Computed values

| formula | space group | system | experiment | method | remark | result |
|---|---|---|---|---|---|---|
| CuNiCo2(11-20) surface | R3m | t_film = 3.7 Å | - | hybrid DFT (HSE06) | doubtful: it includes the strain energy of another functional's geometry | surface energy σ 1.6 J/m² |
| Sc2LaNO2 | P-3m1 | neutral C interstitial defect, 54-atom simulation cell | - | OFR2 | - | density of states N(E) averaged over approximately EF ± 0.4 eV 0.227 states/eV per atom |
| Hf3C2Si | P6_3/mmc | neutral Hf vacancy (6-fold site), 36-atom supercell, elemental reference states | - | SevenNet-0 (machine-learned potential) | - | formation energy E_f 6.5 eV |
| CdLiCsO2 | P-1 | - | - | BLYP+D3(BJ) | - | conduction-band effective mass 0.34 m_e |
| H2V2O5 | C2/m | (100) surface, 6.0 Å film | H2V2O5 (C2/m): optical gap 1.2 eV (nanostructure, absorption onset from reflectance) | r2SCAN+D3(BJ) | - | calculated band gap 0.4 eV |
| Co5InAl4 | P4/mmm | - | - | hybrid DFT (HSE06) | - | density of states N(E) averaged over approximately EF ± 0.2 eV 0.246 states/eV per atom |
| CaCuBi | F-43m | (110) surface, 9.3 Å film | - | DFT (PBEsol) | - | density of states N(E) averaged over approximately EF ± 0.2 eV 0.135 states/eV per atom |
| Al7In6(10-11) surface | R-3m | t_film = 4.8 Å | - | mBEEF | - | vacuum work function 4.4 eV |
| InZr4Te8 | R-3m | neutral antisite In on the Te sublattice (3-fold site), 26-atom simulation cell | - | DFT (r2SCAN) | - | average outward displacement of the defect's nearest neighbors 0.133 Å; maximum host-atom displacement Δr_max 0.152 Å |
| Pt3Ta2S2Se8 | C2/m | 2D form, 2L | - | r2SCAN+D3(BJ) | - | vacuum work function 5.4 eV |
| Sr4PbO5 | I4 | neutral O vacancy (5-fold site), 40-atom cell | - | hybrid DFT (HSE06) | - | calculated largest energy gap near the Fermi level 2.093 eV; calculated energy gap between occupied and unoccupied states 2.093 eV |
| HfTa4C5 (tetratantalum hafnium pentacarbide) | I4/m | - | - | DFT (LDA) | - | density of states N(E) averaged over approximately EF ± 0.2 eV 0.293 states/eV per atom |
| BeZnCd2SeTe3 | Cm | - | - | DFT (PBEsol) | - | directional harmonic mean hole mass ⟨1/mh*⟩⁻¹ 0.230 m_e; Voigt–Reuss–Hill shear modulus 19.65 GPa; modulus of elasticity (Hill average) 52.01 GPa; maximum phonon frequency at Γ (simulation cell) 427.8 1/cm; BeZn3SeTe3–BeCd3SeTe3 mixing energy (Cm endmembers as reference) 6.857 meV/atom; ν_VRH 0.323 |
| Zn3Pd(1 0 0) surface | I4/mmm | t_film = 3.7 Å | - | DFT (LDA) | - | calculated band gap 0.0 eV |
| ordered InSe0.5S0.5(1 1 0) surface | Pmn2_1 | t_film = 11.4 Å | - | vdW-DF3-opt1 | - | calculated band gap 0.7 eV |
| CsBr3 | Pnma | (010) surface, 13.1 Å film | - | hybrid DFT (HSE06) | - | calculated minimum direct energy gap 3.500 eV |
| HfScMg | - | (100)-oriented film, thickness ≈ 8 Å, Zn substituted for the outermost Mg | - | DFT (PBEsol) | - | density of states N(E) averaged over approximately EF ± 0.2 eV 1.279 states/eV per atom |
| SnFe5 | C2/m | - | - | DFT (PBEsol) | - | density of states N(E) averaged over approximately EF ± 0.2 eV 0.702 states/eV per atom; spin polarisation near the Fermi level -16.42 %; Voigt–Reuss–Hill shear modulus 75.44 GPa; modulus of elasticity (Hill average) 197.6 GPa; largest atomic spin magnetic moment 2.439 Bohr magnetons; ν_VRH 0.310 |
| In3Sr7O2 | P2/m | Sn replacing In (next to 2 In and 10 Sr), 1 out of 6 | - | hybrid DFT (HSE06) | - | density of states N(E) averaged over approximately EF ± 0.4 eV 0.235 states/eV per atom |
| ZrS2 | - | (001) film, about 13 Å thick, with O for the outermost S | - | hybrid DFT (HSE06) | - | VBM depth below vacuum 5.8 eV |
| AgCuB2C8N8 | F-43m | - | - | GW (G₀W₀@r2SCAN) | - | calculated band gap 5.2 eV |
| A15 AlV3 | - | - | - | SOGGA | - | density of states N(E) averaged over approximately EF ± 0.4 eV 1.466 states/eV per atom; spin polarisation near the Fermi level -4.06 %; largest atomic spin magnetic moment 0.194 Bohr magnetons |
| CoRuSc2(1 1 0) surface | P4/mmm | t_film = 4.4 Å | - | DFT (PBEsol) | - | surface energy σ 1.9 J/m² |
| AlCuNb(1 0 0) surface | I4mm | t_film = 5.7 Å | - | hybrid DFT (HSE06) | - | vacuum work function 3.8 eV |